DFT results

Ca6S5 (C2/m) / r2SCAN+rVV10 / C11: 102 GPa / C12: 27.0 GPa / C13: 31.6 GPa / C22: 102 GPa / C23: 31.7 GPa / C33: 97.5 GPa
RbGa3I4 (Cmmm) / r2SCAN+rVV10 / occupied I 5p band center relative to the valence band maximum: -2.12 eV
C12H14Cl4N2O2U (P-1) / r2SCAN+rVV10 / volume per atom: 11.9 Å3/atom [expt.: volume 12.52 Å³/atom (298 K, diffraction)]
La4Bi2AsTe (P2/m) / r2SCAN+rVV10 / heat of formation: -1.58 eV atom⁻¹
La2RhIr (P21/m) / r2SCAN / theoretical electronic band gap: 0.00 eV
CmRe2O8 (Fm-3m) / r2SCAN / DFT+SOC formation energy: -2.120 eV atom⁻¹ / electronic density of states N(E_F) with SO coupling: 0.43 per eV per atom
Au4SnSb3 (Imm2) / r2SCAN / d_NN(Au–Au): 2.78 Å / minimum Au–Sb interatomic distance: 2.88 Å / minimum Au–Sn interatomic distance: 2.89 Å
Sr2(O2)F2 (C2/m) / r2SCAN / C46: 6.8 GPa
Co3Ga (Pmmn) / r2SCAN / spectral extent of optical hyperbolicity: 0.00 eV / mean ε2 over 800–2500 nm (interband only, no Drude term): 42
Mn3GeN (I4/mcm) / r2SCAN / CIELAB lightness L*: 76 / CIELAB a*: 1 / CIE b*: 3 / chroma C*: 3
CsLiPaCl6 (P-31c) / r2SCAN+rVV10 / ΔE_hull: 44 meV/atom / atomization energy per atom: 4.19 eV atom⁻¹ / ρ: 3.18 g cm⁻³ / DFT+SOC formation energy: -2.281 eV atom⁻¹
RbCeCoF6 (Imma) / r2SCAN+U / avg. Bader charge (Rb): 0.92 e / avg. Bader charge (Ce): 2.35 e / avg. Bader charge (Co): 1.53 e / avg. Bader charge (F): -0.80 e
Ta(PO4)2 (Pnma) / r2SCAN / opposite-spin valence band edge below the VBM: 0.35 eV / fully spin-polarised energy range at the bottom of the conduction band: 3.49 eV
Sr3LaCo4O12 (Pm) / r2SCAN+U / minimum Co–O interatomic distance: 1.83 Å / minimum La–O interatomic distance: 2.45 Å / minimum Sr–O interatomic distance: 2.49 Å
CoNi4Zn5 (P4/mmm) / r2SCAN / ε′(633 nm): -7.8 / imaginary dielectric function ε_2(633 nm): 15
Cu2GeS3 (Cmc21) / r2SCAN / bulk modulus K: 82 GPa
La4NiCo3O12 (P-1) / r2SCAN+U / avg. Bader charge (La): 2.16 e / avg. Bader charge (Ni): 1.36 e / avg. Bader charge (Co): 1.63 e / avg. Bader charge (O): -1.24 e
BaMg4Au4 (P42/nmc) / r2SCAN / CIELAB lightness L*: 87 / CIELAB a*: 0.00 / CIE b*: 5 / chroma C*: 5
Y3ZrBi5 (P63/mcm) / r2SCAN+rVV10 / D(E_F): 0.38 per eV per atom
SrNi3As2 (C2/m) / r2SCAN / 4d-projected local density of states at the Fermi level per eV per strontium atom: 0.37 / 3d-projected local density of states at the Fermi level per eV per nickel atom: 0.95 / 4s-projected local density of states at the Fermi level per eV per arsenic atom: 0.033 / 4p-projected local density of states at the Fermi level per eV per arsenic atom: 0.48
Y2Pd6As3 (P-62m) / r2SCAN / 4p orbital population per As atom (occupied states): 3.7 / mean energy of the filled arsenic 4p states measured from the Fermi level: -4.55 eV
CsSrTiBr6 (P1) / r2SCAN+U+rVV10 / minimum Ti–Br interatomic distance: 2.57 Å / minimum Sr–Br interatomic distance: 3.07 Å / minimum Cs–Br interatomic distance: 3.43 Å
RhPt5 (P4/mmm) / r2SCAN / mean atoms-in-molecules (AIM) basin volume for Rh: 13.4 Å³ / mean atoms-in-molecules (AIM) basin volume for Pt: 15.4 Å³
C4H8N10O6 (P21/c) / r2SCAN+SOC / valence-band spin-splitting energy: 0.00 meV / spin-splitting parameter α of the valence band: 0.00 eV Å / spin-orbit-induced spin splitting in the conduction band: 0.00 meV / conduction-band spin-splitting coefficient α: 0.00 eV Å